Calculated properties

1. CaY2Te3 (P-3m1): DFT-r2SCAN (remark: doubtful) phonon-limited basal-plane resistivity at room temperature 75.77 μΩ cm, 300 K lattice-scattering resistivity along c 466.0 μΩ cm, electron-phonon coupling constant λ 0.699, electron mean free path (EMFP) at room temperature 3.249 nm
2. Ga2InSb2 (P-3m1): DFT-r2SCAN phonon-limited basal-plane resistivity at room temperature 34.24 μΩ cm, 300 K lattice-scattering resistivity along c 38.48 μΩ cm, electron-phonon coupling constant λ 0.727, electron mean free path (EMFP) at room temperature 5.492 nm
3. Mg2Sc2Cu3Zn (P-4m2), lattice fixed to that of Mg2Sc2Au3Zn: DFT-r2SCAN phonon-limited basal-plane resistivity at room temperature 24.44 μΩ cm, 300 K lattice-scattering resistivity along c 24.66 μΩ cm, electron-phonon coupling constant λ 0.516, electron mean free path (EMFP) at room temperature 4.829 nm
4. LaNi2Si (R-3m): DFT-PBEsol phonon-limited basal-plane resistivity at room temperature 14.07 μΩ cm, 300 K lattice-scattering resistivity along c 46.70 μΩ cm, electron-phonon coupling constant λ 0.419, electron mean free path (EMFP) at room temperature 6.377 nm
5. ScP (P63/mmc): DFT-r2SCAN phonon-limited basal-plane resistivity at room temperature 23.35 μΩ cm, 300 K lattice-scattering resistivity along c 32.54 μΩ cm, electron-phonon coupling constant λ 0.114, electron mean free path (EMFP) at room temperature 24.02 nm
6. Ti5MoAl2C4 (P-3m1): DFT-r2SCAN phonon-limited basal-plane resistivity at room temperature 29.11 μΩ cm, 300 K lattice-scattering resistivity along c 63.83 μΩ cm, electron-phonon coupling constant λ 0.271, electron mean free path (EMFP) at room temperature 7.547 nm
7. SrPt2GeAl (I-4m2): DFT-r2SCAN phonon-limited basal-plane resistivity at room temperature 13.87 μΩ cm, 300 K lattice-scattering resistivity along c 51.59 μΩ cm, electron-phonon coupling constant λ 0.497, electron mean free path (EMFP) at room temperature 7.065 nm
8. rock-salt ZrN (Fm-3m), -1.2% uniaxial strain along [001]: DFT-PBEsol phonon-limited basal-plane resistivity at room temperature 11.43 μΩ cm, 300 K lattice-scattering resistivity along c 9.934 μΩ cm, electron-phonon coupling constant λ 0.682, electron mean free path (EMFP) at room temperature 6.214 nm [observed: unstrained ZrN (Fm-3m): electron–phonon coupling constant = 0.67; unstrained ZrN (NaCl type, Fm-3m): resistivity = 13.6 μΩ cm (298 K); unstrained ZrN (fcc, Fm-3m): resistivity = 21 μΩ cm]
9. ZrAgZn (P-6m2): DFT-PBEsol phonon-limited basal-plane resistivity at room temperature 87.81 μΩ cm, 300 K lattice-scattering resistivity along c 17.21 μΩ cm, electron-phonon coupling constant λ 0.593, electron mean free path (EMFP) at room temperature 3.686 nm
10. CaZrSb (P4/nmm): DFT-r2SCAN phonon-limited basal-plane resistivity at room temperature 17.85 μΩ cm, 300 K lattice-scattering resistivity along c 427.4 μΩ cm, electron-phonon coupling constant λ 0.158, electron mean free path (EMFP) at room temperature 19.01 nm
11. Pd5CdSe (P4/mmm), lattice fixed to that of Pd5InSe: DFT-r2SCAN phonon-limited basal-plane resistivity at room temperature 30.01 μΩ cm, 300 K lattice-scattering resistivity along c 22.44 μΩ cm, electron-phonon coupling constant λ 0.279, electron mean free path (EMFP) at room temperature 11.90 nm
12. Be5Zr (P6/mmm): DFT-PBEsol phonon-limited basal-plane resistivity at room temperature 31.10 μΩ cm, 300 K lattice-scattering resistivity along c 31.75 μΩ cm, electron-phonon coupling constant λ 0.400, electron mean free path (EMFP) at room temperature 9.154 nm
13. ScPd5Sb (P4/mmm): DFT-r2SCAN phonon-limited basal-plane resistivity at room temperature 19.11 μΩ cm, 300 K lattice-scattering resistivity along c 12.24 μΩ cm, electron-phonon coupling constant λ 0.145, electron mean free path (EMFP) at room temperature 24.64 nm
14. LaIrPt (P-6m2), on the lattice of LaIrNi: DFT-PBEsol (remark: doubtful) phonon-limited basal-plane resistivity at room temperature 43.84 μΩ cm, 300 K lattice-scattering resistivity along c 42.72 μΩ cm, electron-phonon coupling constant λ 0.164, electron mean free path (EMFP) at room temperature 12.31 nm
15. TaNbRu3Co3 (P4mm): DFT-r2SCAN phonon-limited basal-plane resistivity at room temperature 23.31 μΩ cm, 300 K lattice-scattering resistivity along c 32.65 μΩ cm, electron-phonon coupling constant λ 0.588, electron mean free path (EMFP) at room temperature 4.477 nm
16. Ta4Al (I4/m): DFT-PBEsol phonon-limited basal-plane resistivity at room temperature 79.52 μΩ cm, 300 K lattice-scattering resistivity along c 46.35 μΩ cm, electron-phonon coupling constant λ 0.777, electron mean free path (EMFP) at room temperature 2.212 nm
17. MgLaSn (I4/mmm): DFT-r2SCAN phonon-limited basal-plane resistivity at room temperature 66.67 μΩ cm, 300 K lattice-scattering resistivity along c 89.28 μΩ cm, electron-phonon coupling constant λ 0.310, electron mean free path (EMFP) at room temperature 5.108 nm
18. IrPt3 (P4/mmm): DFT-PBEsol phonon-limited basal-plane resistivity at room temperature 10.58 μΩ cm, 300 K lattice-scattering resistivity along c 13.34 μΩ cm, electron-phonon coupling constant λ 0.529, electron mean free path (EMFP) at room temperature 4.641 nm
19. Ba2CuAg (R3m): DFT-r2SCAN phonon-limited basal-plane resistivity at room temperature 29.47 μΩ cm, 300 K lattice-scattering resistivity along c 29.29 μΩ cm, electron-phonon coupling constant λ 0.160, electron mean free path (EMFP) at room temperature 13.04 nm
20. Ta7Mo (P4/mmm): DFT-r2SCAN phonon-limited basal-plane resistivity at room temperature 15.24 μΩ cm, 300 K lattice-scattering resistivity along c 16.01 μΩ cm, electron-phonon coupling constant λ 0.872, electron mean free path (EMFP) at room temperature 3.567 nm
21. ZnZr3 (P63/mmc), on the lattice of MgZr3: DFT-r2SCAN (remark: doubtful) phonon-limited basal-plane resistivity at room temperature 175.7 μΩ cm, 300 K lattice-scattering resistivity along c 190.4 μΩ cm, electron-phonon coupling constant λ 1.432, electron mean free path (EMFP) at room temperature 0.791 nm
22. ZrTa3C4 (I4/mmm): DFT-r2SCAN (remark: doubtful) phonon-limited basal-plane resistivity at room temperature 20.94 μΩ cm, 300 K lattice-scattering resistivity along c 24.19 μΩ cm, electron-phonon coupling constant λ 0.822, electron mean free path (EMFP) at room temperature 4.165 nm
23. La2Zn3 (P-3m1), lattice fixed to that of Sr2Zn3: DFT-r2SCAN phonon-limited basal-plane resistivity at room temperature 58.16 μΩ cm, 300 K lattice-scattering resistivity along c 203.2 μΩ cm, electron-phonon coupling constant λ 0.533, electron mean free path (EMFP) at room temperature 3.098 nm
24. NbPd6Sn (P4/mmm): DFT-r2SCAN phonon-limited basal-plane resistivity at room temperature 37.76 μΩ cm, 300 K lattice-scattering resistivity along c 34.17 μΩ cm, electron-phonon coupling constant λ 0.304, electron mean free path (EMFP) at room temperature 6.299 nm
25. V2CGe (P6_3/mmc): DFT-PBEsol phonon-limited basal-plane resistivity at room temperature 20.44 μΩ cm, 300 K lattice-scattering resistivity along c 29.09 μΩ cm, electron-phonon coupling constant λ 0.442, electron mean free path (EMFP) at room temperature 4.922 nm [observed: resistivity = 21 μΩ cm (295 K)]
26. ordered Ti1.5Zr1.5Au (R32), lattice fixed to that of Ti3Nb3Au2: DFT-PBEsol phonon-limited basal-plane resistivity at room temperature 33.06 μΩ cm, 300 K lattice-scattering resistivity along c 32.65 μΩ cm, electron-phonon coupling constant λ 0.424, electron mean free path (EMFP) at room temperature 4.437 nm
27. Nb3B2 (P4/mbm): DFT-PBEsol phonon-limited basal-plane resistivity at room temperature 10.46 μΩ cm, 300 K lattice-scattering resistivity along c 6.296 μΩ cm, electron-phonon coupling constant λ 0.204, electron mean free path (EMFP) at room temperature 17.56 nm [observed: resistivity = 45 μΩ cm (300 K)]
28. Ni2CuAl (I-4m2): DFT-r2SCAN phonon-limited basal-plane resistivity at room temperature 8.910 μΩ cm, 300 K lattice-scattering resistivity along c 4.937 μΩ cm, electron-phonon coupling constant λ 0.172, electron mean free path (EMFP) at room temperature 13.41 nm
29. VW3CN3 (P-6m2): DFT-r2SCAN phonon-limited basal-plane resistivity at room temperature 19.24 μΩ cm, 300 K lattice-scattering resistivity along c 14.73 μΩ cm, electron-phonon coupling constant λ 0.489, electron mean free path (EMFP) at room temperature 6.389 nm
30. Nb4C3 (I4/mmm): DFT-PBEsol phonon-limited basal-plane resistivity at room temperature 34.98 μΩ cm, 300 K lattice-scattering resistivity along c 87.33 μΩ cm, electron-phonon coupling constant λ 0.670, electron mean free path (EMFP) at room temperature 4.076 nm
31. Hf2GeN (P63/mmc), on the lattice of Ti2GeN: DFT-PBEsol phonon-limited basal-plane resistivity at room temperature 8.315 μΩ cm, 300 K lattice-scattering resistivity along c 15.74 μΩ cm, electron-phonon coupling constant λ 0.367, electron mean free path (EMFP) at room temperature 10.69 nm
32. V5RhZn2 (P-4m2): DFT-r2SCAN (remark: doubtful) phonon-limited basal-plane resistivity at room temperature 106.8 μΩ cm, 300 K lattice-scattering resistivity along c 173.4 μΩ cm, electron-phonon coupling constant λ 0.966, electron mean free path (EMFP) at room temperature 1.073 nm